1. CZr3 (No. 166): r2SCAN magnetic moment 0.0 μB/atom
2. F7GdNa3 (No. 1): r2SCAN magnetic moment 0.5 μB/atom
3. AsP2Sr6 (No. 58): r2SCAN+rVV10 magnetic moment 0.0 μB/atom
4. Ca2FeMoO6 (P21/c): r2SCAN+U magnetic moment 0.4 μB/atom [experiment: saturation moment per atom = 0.37 μB (monoclinic double perovskite, ceramic, SQUID magnetometry)]